formula  symmetry  system  method  remark  highest optical phonon frequency at Γ [cm^-1]  experiment
TiWAl$_{6}$  P4/mmm  -  PBE  without LO-TO splitting  365  -
In$_{2}$Ga$_{2}$AlAs$_{5}$  R3m  -  PET-OMat-S (machine-learned potential)  without LO-TO splitting  348  -
CdZn$_{2}$Te$_{3}$  Imm2  -  MACE-MPA-0 (machine-learned potential)  without LO-TO splitting  164  -
Y$_{2}$Ga$_{2}$AlN$_{5}$  I4mm  -  MACE-MPA-0 (machine-learned potential)  without LO-TO splitting  821  -
Pb$_{4}$GeSn$_{3}$  P2  -  PET-OMat-S (machine-learned potential)  without LO-TO splitting  179  -
Ta$_{2}$WMoC$_{4}$  Amm2  -  PET-OMat-S (machine-learned potential)  without LO-TO splitting  659  -
GaN  -  sheet  PBE  without LO-TO splitting  706  -
CsCl-type RuAl  -  uniaxial strain ε = +2.4% along [110]  PBEsol  without LO-TO splitting  334  -
Ga$_{2}$PAs  R3m  -  PBEsol  without LO-TO splitting  364  -
TiMoCoAl  Pmmm  (010) biaxial strain, ε = +1.5%  PBE  without LO-TO splitting  367  -
beta-Ge3N4  P63/m  -  PET-MAD-S 1.6 (machine-learned potential)  without LO-TO splitting  899  Ge3N4 (Fd-3m): highest zone-centre phonon = 854 cm⁻¹ (polycrystal, Raman)
TiSiC2  R3m  -  PET-OMat-S (machine-learned potential)  without LO-TO splitting  733  -
CaHfMoO6  P312  -  PBEsol  without LO-TO splitting  744  -
InAlSb$_{2}$  P3m1  -  PBEsol  without LO-TO splitting  305  -
CdHgS$_{2}$  P-4m2  +2.25% shear, axes [110] and [001]  Stillinger-Weber (force field)  without LO-TO splitting  368  -
Al$_{4}$P$_{3}$As  Amm2  -  PBE  without LO-TO splitting  417  -